Simulation summary

* magnesium metagermanate (MgGeO$_3$) (C2/m), neutral point defect V$_{O}$ (site 3 of 3), 30-atom cell: DFT-PBE calculated largest energy gap near the Fermi level 2.376 eV, calculated gap between the highest occupied and lowest unoccupied levels 2.376 eV; vs expt.: undoped MgGeO3 (Pbca): optical gap 5.68 eV (polycrystal, 295 K, diffuse reflectance)
* LiNiAl$_2$ (Fm$\bar{3}$m): AM05 density of states within about 0.4 eV of the Fermi energy 0.249 states/eV per atom
* SrPb$_3$S$_2$Se$_2$ (R$\bar{3}$m), point defect Ag$_{Sr}$, 1 in 4: DFT-PBEsol cell length a 4.217 Å, c 41.68 Å, mean dopant-site bond length (CN = 6) 2.924 Å, change in average atomic volume -2.634 %
* Y$_3$ScGaInN$_6$ (Cm): DFT-PBE (remark: doubtful: it includes the strain energy of another functional's geometry) formation energy from the elements -1.06 eV/atom